At the r2SCAN meta-GGA level, Pt₈Ge [I4/mmm] shows a volume per atom of 15.2 Å³ per atom.
According to DFT (PBEsol), SrMgAlSi3 [P3m1] has a volume per atom of 19.6 Å³ per atom.
According to r2SCAN meta-GGA, Si3GeO8 [P21212] has a volume per atom of 14.3 Å³ per atom.
According to DFT (PBEsol), GdZnPO [R-3m] has a volume per atom of 16.4 Å³ per atom.
At the rigid-ion Morse (force field) level, MgZnGeSi2O8 [Cm] shows a volume per atom of 10.4 Å³ per atom.
According to DFT (PBEsol), Co₂Ni₃PtCu₈ [C2] has a volume per atom of 11.3 Å³ per atom.
At the PET-OMat-S (machine-learned potential) level, VSnO₄ [I4₁md] shows a volume per atom of 11.4 Å³ per atom.
According to MACE-MPA-0 (machine-learned potential), TlFeS₂ [C2/m] (remark: not the ground state) has a volume per atom of 23.9 Å³ per atom. Measurements on it find a volume of 23.69 Å³/atom (diffraction).
According to DFT (PBEsol), Mo₃Co₅ [Cmmm] has a volume per atom of 11.9 Å³ per atom.
At the r2SCAN meta-GGA level, Hf4Bi5Sb3 [Fmm2] shows a volume per atom of 25.9 Å³ per atom.
According to rVV10, HfTa₂SnSe₈ [P2/m] has a volume per atom of 25.7 Å³ per atom.
At the PET-OMat-S (machine-learned potential) level, ScNi2Pt2Zn [Imm2] shows a volume per atom of 15.0 Å³ per atom.
At the SevenNet-0 (machine-learned potential) level, TcPdO₄ [P2₁/c] shows a volume per atom of 11.3 Å³ per atom.
At the r2SCAN meta-GGA level, Zr₃Rh₂AuAl₃ [P-62m] shows a volume per atom of 17.7 Å³ per atom.
According to SevenNet-l3i5 (machine-learned potential), Hf₉TaNb₂O₃ [P-3m1] has a volume per atom of 17.4 Å³ per atom.
According to GFN1-xTB (tight binding), ordered Sn₀.₅SiGe₁.₅C [Pmm2] has a volume per atom of 15.7 Å³ per atom.